Calculated properties

CuScSn2O6 (Amm2, #38) by DFT (PBEsol) -> mean atomic volume 13 Å³/atom
LaScBr4Cl2 (Pm, #6), under uniaxial strain of +1.5% in the [001] direction by DFT-LDA (remark: doubtful) -> orientationally averaged effective hole mass (harmonic average) 2.704 m₀
ScAlO3 (R32, #155) by optB88-vdW -> calculated smallest direct gap 4.457 eV
InGaAlP3 (P3m1), -1% biaxial strain in the (0001) plane by HSE06@PBE -> calculated smallest direct gap 1.843 eV
AuTlSe2 (I-4m2, #119) by DFT-LDA (remark: doubtful: it relaxed to a cell whose proportions differ from the given one's by over 8%) -> lowest zone-center optical phonon frequency (negative if imaginary) 43.19 cm⁻¹
wurtzite ZnS (P63mc) by DFT (PBEsol) -> modulus of rigidity (Hill average) 33.69 GPa, VRH Young's modulus 88.37 GPa, elastic stiffness constant C11 125.3 GPa, elastic stiffness constant C12 59.36 GPa, elastic stiffness constant C13 46.24 GPa; vs lab value: shear modulus 33.3 GPa (single crystal), Young's modulus 87.3 GPa (single crystal), C11 124 GPa (wurtzite (2H), single crystal, 298 K), C12 66.3 GPa, C13 50.9 GPa
InGa3Al2N6 (Cm, #8), +2% biaxial (001) strain at constant perpendicular cell length by r2SCAN meta-GGA -> electron effective mass 0.20 m₀
Ba2ZrTiO6 (P4/mmm) by DFT (PBE) -> lattice parameter a 5.830 Å, lattice parameter c 4.160 Å, mass per unit volume 5.986 g/cc, mean nearest-neighbour distance 2.206 Å, shortest Zr–neighbor distance in the first coordination shell 2.080 Å, distance from Zr to its farthest first-shell neighbor 2.125 Å
HgAgBrI (P3m1, #156) by MACE-MPA-0 (machine-learned potential) (remark: doubtful: it includes the strain energy of another functional's geometry) -> ΔH_f -0.2 eV/atom
TiOCl, sheet by DFT (PBEsol) -> density of electronic states g(E) within roughly 0.2 eV on either side of the Fermi level 0.492 states/eV per atom
SnPtS2Se2 (P3m1, #156) by MACE-MPA-0 (machine-learned potential) (remark: doubtful: it includes the strain energy of another functional's geometry) -> ΔH_f -0.3 eV/atom
PtMoS4 (P-3m1, #164) by optB88-vdW -> mean atomic volume 19 Å³/atom
PdNiGeSi (Pm, #6) by r2SCAN meta-GGA (remark: doubtful: it includes the strain energy of another functional's geometry) -> ΔH_f -0.4 eV/atom
HfZr2GeO8 (Imm2, #44) by GLLB-SC -> electron effective mass 0.70 m₀
AgCu2Al (P3m1, #156), pressure: 7.5 GPa by DFT (PBEsol) -> density of electronic states g(E) within roughly 0.4 eV on either side of the Fermi level 0.253 states/eV per atom
GeSi2O6 (C222) by DFT (PBE) (remark: without LO-TO splitting) -> ω_max(Γ) 1138 cm⁻¹
CdSb (Pbca), +1% biaxial strain in the (001) plane by PET-OMAD-S (machine-learned potential) -> energy difference ΔE with respect to the unstrained lattice 1.399 meV per atom, average in-plane normal stress (+ tensile, − compressive) 0.771 GPa
CaPbZr2O6 (Pmm2, #25) by MACE-MPA-0 (machine-learned potential) (remark: without LO-TO splitting) -> ω_max(Γ) 713 cm⁻¹
Ca2SnGeF8 (P4mm, #99) by r2SCAN+rVV10 (remark: doubtful) -> orientationally averaged effective hole mass (harmonic average) 2.539 m₀
GaBP2 (P-4m2, #115) by DFT (PBEsol) -> calculated E_gap 0.2 eV
CdPbSe2 (P-4m2, #115) by DFT (PBE) -> orientationally averaged effective hole mass (harmonic average) 0.682 m₀
TiVSi4 (Amm2), -2.4% biaxial strain in the (010) plane by DFT (PBEsol) -> energy difference ΔE with respect to the unstrained lattice 12.87 meV per atom, average in-plane normal stress (+ tensile, − compressive) -6.446 GPa
body-centered cubic Mo by DFT (PBEsol) -> elastic stiffness constant C44 105.5 GPa; vs lab value: C44 109 GPa (body-centered cubic, quoted earlier experiment)
LiAg7O4 (C2/m), +3% biaxial strain in the (100) plane by DFT (PBEsol) -> calculated E_gap 0.3 eV